crystal; space group; lab value; method; volume [Å3/atom]
Ta₂Mo; P4/mmm, tetragonal; -; r²SCAN; 17.1
Rb₂NbCl₄Br₂; I4/mmm, tetragonal; -; vdW-DF-cx; 28.0
Co₂Cu₂Ni; C2/m, monoclinic; -; r²SCAN+rVV10; 10.9
BaPdO3; P63mc; -; GGA-PBEsol; 14.8
CaTl₂PbBr₆; R3, rhombohedral; -; SevenNet-0 (machine-learned potential); 38.2
Sc₄InGeC₂; P-6m2, hexagonal; -; GGA-PBEsol; 17.1
LaY₄As₅; C2/m, monoclinic; -; MACE-MPA-0 (machine-learned potential); 25.9
SrCaAg2O4; P-1; -; HSE; 14.5
Ca₂Mg₅Y; I4/mmm, tetragonal; -; r²SCAN+D3(BJ)-ATM; 27.3
caesium iodate; Pmn2₁, orthorhombic; CsIO3 (R3m): volume = 20.37 Å³/atom (296 K, diffraction); GGA-PBEsol; 19.5
VZn₃Ga₃; R-3m, rhombohedral; -; GGA-PBEsol; 15.3
neodymium ditelluride; P4/nmm, tetragonal; volume = 29.30 Å³/atom (diffraction); GGA-PBEsol; 29.3